GaAl2N3 (space group P3m1), -0.75% biaxial strain in the (10-10) plane by GLLB-SC -> calculated smallest direct gap 4.877 eV [measured: GaAl2N3 (alloy, P63mc): band gap = 4.87 eV (film, optical transmittance and reflectance)]
PbTiO₂S (space group P4/mmm, #123), under 7.5 GPa pressure by PET-OMat-S (machine-learned potential) -> lowest optical phonon at the zone centre (negative if imaginary) -263.2 cm⁻¹
NiCu₂AuSn₂ (space group I4mm, #107) by PET-OMat-S (machine-learned potential) -> shear modulus (Hill average) 33.39 GPa, Young's modulus (Hill average) 90.23 GPa, elastic constant C11 128.0 GPa, elastic constant C12 79.99 GPa, elastic constant C13 91.71 GPa, elastic constant C33 127.5 GPa
Ge₂BiGaTe₅ (space group P3m1, #156) by r²SCAN+rVV10 -> density of states within about 0.2 eV of the Fermi level 0.356 states/eV per atom